Simulation summary

We ran r²SCAN+D3(BJ)-ATM+SOC on YAgSe2 (P212121) and found that its V/N is 24.5 A^3/atom. Experiment gives NaBr (Fm-3m) a volume of 26.64 Å³/atom (diffraction). We ran LDA on rock-salt NaBr and found that its V/N is 24.6 A^3/atom. When Mo2Si (I4/mmm) is calculated with PBEsol, the V/N is 14.2 A^3/atom. We ran HSE06 on AgLiAl2Se4 (I-4) and found that its V/N is 24.0 A^3/atom. In experiments on unstrained BeO (P63mc), the volume is 6.90 Å³/atom (diffraction). When wurtzite BeO (P63mc) (-1% biaxial strain in the (10-10) plane) is calculated with Tersoff (force field), the V/N is 7.3 A^3/atom. When ordered Mg0.25Cd0.75F2 (Immm) is calculated with r²SCAN+D4, the V/N is 14.0 A^3/atom. We ran r2SCAN on SnCdCu2STe3 (Cm) (under 2 GPa pressure) and found that its V/N is 26.8 A^3/atom. We ran AM05 on Zn4RbP2As (P4/mmm) and found that its V/N is 20.8 A^3/atom. In experiments on unstrained NbLaBa2O6 (C2/m), the volume is 15.61 Å³/atom (300 K, diffraction). We ran r²SCAN+rVV10 on NbLaBa2O6 (I4/m) (+1.6% [100] uniaxial strain) and found that its V/N is 16.1 A^3/atom. When Ga3In2BP6 (Pmm2) is calculated with GFN1-xTB (tight binding), the V/N is 21.6 A^3/atom. When Ca3LaFe4C4 (I4mm) (-1% biaxial strain in the (100) plane) is calculated with HISS, the V/N is 16.1 A^3/atom. When ZnKSO4F (C2/c) is calculated with SevenNet-l3i5 (machine-learned potential), the V/N is 13.8 A^3/atom. When NiCoV10 (C2/m) is calculated with r2SCAN, the V/N is 12.6 A^3/atom. In experiments on LaSF (P4/nmm), the volume is 18.96 Å³/atom (diffraction). When LaSF (P-6m2) is calculated with AM05, the V/N is 19.5 A^3/atom. We ran PET-MAD-S 1.6 (machine-learned potential) on Ga5B3P8 (R3m) and found that its V/N is 16.9 A^3/atom. Measurements on Ru2Si3 (P-4c2) find a volume of 13.47 Å³/atom (diffraction). When Ru2Si3 (I4/mmm) is calculated with HSE06, the V/N is 12.9 A^3/atom. We ran TM on AuSnAs (P3m1) and found that its V/N is 21.1 A^3/atom. In the lab, FeGe (P213) shows a volume of 12.89 Å³/atom (diffraction). We ran MACE-MPA-0 (machine-learned potential) on FeGe (Pm-3m) and found that its V/N is 11.7 A^3/atom. We ran rev-vdW-DF2+U on AgLiO2 (Pmna) and found that its V/N is 11.6 A^3/atom. We ran rVV10 on PtTeClF (P-1) and found that its V/N is 21.4 A^3/atom. Experiment gives AlLiO2 (P41212) a volume of 10.52 Å³/atom (diffraction). When AlLiO2 (Pna2_1) is calculated with PBEsol, the V/N is 10.1 A^3/atom. We ran CAM-B3LYP on ordered Al0.8Ga0.2N (R-3m) and found that its V/N is 8.4 A^3/atom. We ran HSE06 on PdNb (Pmma) and found that its V/N is 16.0 A^3/atom. We ran r2SCAN on HgZn2PbSe2Te2 (Cm) and found that its V/N is 29.9 A^3/atom.